[SevenNet-l3i5+D3(BJ) (machine-learned potential)] hexagonal cadmium(II) sulfide, (10-10) biaxial strain, ε = +2%: volume = 25.6 Å³/atom; vs observed: unstrained CdS (P63mc): volume 25.12 Å³/atom (diffraction)
[PBEsol] ReRu3 (P63/mmc), +2.25% biaxial strain in the (10-10) plane, other dimensions held: density of states within about 0.2 eV of the Fermi level = 0.755 states/eV per atom, energy relative to the unstrained cell = 35.51 meV/atom, mean in-plane stress, positive in tension = 17.79 GPa
[PBE] chalcopyrite copper aluminum sulfide (No. 122): hole mass (harmonic mean over directions) = 0.725 m_e; vs observed: hole mass 1.1 m_e (single crystal, heavy holes, topmost valence band V1, from exciton translation mass 1.0-1.3, exciton reflectivity analysis)
[r²SCAN] Cl6SnZn, 2D sheet, same cell size and shape as ZnGeCl6 (remark: doubtful): mean electron mass = 1.81 m_e
[PBE] altaite (lead(II) telluride), (110) biaxial strain, ε = -0.5%: calculated band gap = 0.75 eV; vs observed: unstrained PbTe (cubic, Fm-3m): band gap 0.29 eV (300 K)
[PBEsol] K2O9W3 (No. 164): density = 7.304 g/cm³, mean distance to the nearest neighbour = 2.050 Å, lattice constant a = 5.493 Å, lattice constant c = 6.732 Å, mean distance from the K site to its 12 nearest neighbours = 2.745 Å
[MACE-MPA-0+D3(BJ) (machine-learned potential)] Ga2N3Sc (No. 44): lowest optical phonon at the zone centre (negative if imaginary) = 137.0 cm⁻¹
[Stillinger-Weber (force field)] ordered CdS0.5Se0.5 (No. 186), same cell size and shape as Hg2SSe (remark: without LO-TO splitting): top optical phonon = 359 cm-1
[PBEsol] GaNbO6Pb2 (No. 38): energy of formation = -1.91 eV/atom
[PBE+D3(BJ)] BiTaPI (P3m1): energy of formation = 0.09 eV/atom
[PET-OMAD-S+D3(BJ) (machine-learned potential)] BiHfNaO6Sr (No. 216): volume = 13.6 Å³/atom
[optB88-vdW] CoCrS2I2, sheet: calculated band gap = 0.00 eV
[PET-OMat-S (machine-learned potential)] Hf2IrNbO8 (No. 35), [100] axis strained uniaxially by +2.4%: volume = 12.4 Å³/atom
[PBE+U] Pb2CuTeO6 (I4/m), -1% biaxial strain in the (001) plane: net moment = 0.10 μB/atom
[r²SCAN] Cd2GeLi4S8Sn (No. 6), at 0.5 GPa: longest distance from Ge to its first shell of neighbours = 2.228 Å, change in volume = -1.183 %
[BLYP] Ge4Ni7PdSi4 (No. 6), [001] axis strained uniaxially by -0.8%: density of states within about 0.4 eV of the Fermi level = 0.297 states/eV per atom
[PET-OMat-S (machine-learned potential)] CGe5Si2 (No. 156), (0001) biaxial strain, ε = -0.5%: energy relative to the unstrained cell = 0.519 meV/atom, mean in-plane stress, positive in tension = -0.844 GPa
[PBEsol0] cubic BaF2 (Fm-3m), -0.8% uniaxial strain along [111]: calculated smallest direct gap = 9.376 eV; vs observed: unstrained BaF2 (fluorite, Fm-3m): smallest direct gap 11.0 eV (single crystal, Γ15-Γ1 interband transition, above exciton peak, reflection spectra)
[PBE+D3(BJ)] HfSe4V (No. 10): lattice constant a = 5.927 Å, lattice constant b = 3.533 Å, lattice constant c = 6.140 Å, density = 7.044 g/cm³, mean distance to the nearest neighbour = 2.549 Å, β of the conventional cell = 90.10 °
[LAK] CsPbI3 (P4/mbm): calculated band gap = 2.01 eV
[PBEsol] Au3Cu5O4 (No. 5), same cell size and shape as In3Cu5O4: density of states within about 0.4 eV of the Fermi level = 0.171 states/eV per atom
[PBE] YMn2Ge2C (P4/mmm), no spin: density of states within about 0.4 eV of the Fermi level = 0.773 states/eV per atom, energy relative to the ferromagnetic start = 26.43 meV per Mn atom
[MACE-MPA-0 (machine-learned potential)] AlAs5Ga3In (No. 44), Imm2 ordering, 40% unlike pairs: volume = 24.8 Å³/atom
[CHGNet 0.3.0 (machine-learned potential)] cesium strontium bromide (No. 221), same cell size and shape as CsCaBr3: bulk modulus = 32 GPa